Simulation summary

Compound & Space group & System & Functional & Remark & Result & measured \\
\hline
Pt6GaPb & P4/mmm & +1.5% biaxial strain in the (100) plane & PET-OMat-S (machine-learned potential) & - & E(ε) − E(0) 2.722 meV per atom; mean in-plane stress σ$_∥$ (positive = tensile) 1.685 GPa & - \\
hafnium diselenide & Pa$\bar{3}$ & - & HSE06 & - & theoretical band gap E$_g$ 0.59 eV & HfSe2 (P-3m1): band gap = 1.13 eV \\
Ti-Ag-Cu compound Ti$_2$AgCu & P4mm & -0.75% biaxial strain in the (001) plane & EAM (force field) & doubtful: it relaxed to a cell whose proportions differ from the given one's by over 8% & E(ε) − E(0) 0.149 meV per atom; mean in-plane stress σ$_∥$ (positive = tensile) -0.191 GPa & - \\
M'-YTaO4 & P2/c & -2.25% biaxial strain in the (001) plane & PBE & - & electron band mass 1.85 m_e & - \\
GeBi$_3$SbS$_7$ & P3m1 & - & rev-vdW-DF2 & - & electron band mass 0.23 m_e & - \\
BaNi2P2 & I4/mmm & -1% biaxial strain in the (001) plane & PET-OMat-S (machine-learned potential) & - & V/N 18.5 A^3/atom & - \\
Ni-Ag-Cu-Sn compound Ni$_3$AgCu$_2$Sn$_2$ & Pmm2 & - & PBE & - & density of states within about 0.2 eV of the Fermi energy 0.581 states/eV per atom & - \\
SrMgFeH6 & F-43m & - & r²SCAN & - & electron band mass 0.99 m_e & - \\
Ti3Co3GeSi2 & P-62m & - & PBEsol & doubtful: it includes the strain energy of another functional's geometry & formation energy from the elements -0.78 eV/atom & - \\
willemite-II silicon nitride & I$\bar{4}$3d & - & vdW-DF & - & G$_H$ 151.7 GPa; Young's modulus (Voigt–Reuss–Hill average) 374.3 GPa; total-energy difference E − E_P63/m 87.82 meV per atom & Si3N4 (P63/m): Young's modulus = 317 GPa (ceramic, hot-pressed with MgO additive); Si3N4 (phase not stated): shear modulus = 123 GPa (ceramic, hot-pressed) \\
Pb$_3$SiGe$_4$ & P3m1 & +1.5% uniaxial strain along [1-100] & PBE+rVV10L & - & density of states within about 0.2 eV of the Fermi energy 0.152 states/eV per atom & - \\
Ga$_2$PAs & P3m1 & - & B3PW91 & - & theoretical band gap E$_g$ 1.80 eV & Ga2PAs (alloy, F-43m): band gap = 2.0 eV (300 K) \\